Formula & Symmetry & Case & Functional & Remark & Result & measured \\
\hline
SrPb & Cmcm & - & PET-MAD-S 1.6 (machine-learned potential) & - & atomic volume 36.8 Å3/atom & volume = 35.66 Å³/atom (diffraction) \\
Ni$_{2}$PdPtSi$_{4}$ & Pm, monoclinic & +1.6% (010) biaxial strain & DFT (PBEsol) & - & density of states within about 0.2 eV of the Fermi energy 0.286 states/eV per atom; average in-plane normal stress (+ tensile, − compressive) 2.937 GPa & - \\
Mn2NCl & P-4m2 & - & DFT (PBE) & - & density of states within about 0.2 eV of the Fermi energy 0.654 states/eV per atom; mean Fermi speed 2.309 10⁵ m/s; spin polarization near E$_{F}$ -54.01 %; largest on-site spin moment 2.116 μ_B & - \\
IrHfSi$_{2}$ & Pmma, orthorhombic & - & SevenNet-l3i5 (machine-learned potential) & doubtful: it relaxed to a cell whose proportions differ from the given one's by over 8% & E$_{form}$ -0.56 eV/atom & - \\
V$_{2}$ZrCo$_{2}$ & I4/mmm, tetragonal & - & DFT (PBE) & - & density of states within about 0.2 eV of the Fermi energy 0.792 states/eV per atom & - \\
HgPbS$_{2}$ & R3m, rhombohedral & - & HSE06@PBE & - & calculated smallest valence-to-conduction band gap at the same k-point 1.794 eV & - \\
Co3Cu & I4/mmm & +1.6% biaxial strain in the (110) plane & DFT (PBEsol) & - & lattice strain perpendicular to the (110) planes -1.225 % & - \\
PZT 50/50 & Amm2, orthorhombic & at 5 gigapascals & DFT (PBEsol) & - & a 3.988 Å; cell parameter along the b axis 7.947 Å; c-axis lattice parameter 8.176 Å; ρ$_{calc}$ 8.325 g/cm^3; mean nearest-neighbor separation 2.040 Å; distance from zirconium to the closest atom in its first coordination shell 1.977 Å & - \\
Hf$_{2}$SnSiO$_{8}$ & Immm, orthorhombic & - & DFT (PBEsol) & - & ρ$_{calc}$ 7.844 g/cm^3; mean nearest-neighbor separation 1.907 Å; a 6.158 Å; cell parameter along the b axis 6.590 Å; c-axis lattice parameter 6.592 Å; mean Hf-site bond distance (CN = 6) 2.062 Å & - \\
SrMnBi2 & P4/nmm & - & PET-OMat-S (machine-learned potential) & - & atomic volume 30.3 Å3/atom & SrMnBi2 (I4/mmm): volume = 30.32 Å³/atom (diffraction) \\
In$_{2}$Zn$_{2}$Co$_{2}$O$_{7}$ & P6$_{3}$/mmc, hexagonal & - & PBE+U & - & net magnetization 0.00 Bohr magnetons per atom & - \\
Al$_{4}$Ni$_{2}$CoRu & Pmmm, orthorhombic & - & r2SCAN meta-GGA & - & density of states within about 0.2 eV of the Fermi energy 0.287 states/eV per atom; spin polarization near E$_{F}$ 16.41 %; largest on-site spin moment 0.611 μ_B & - \\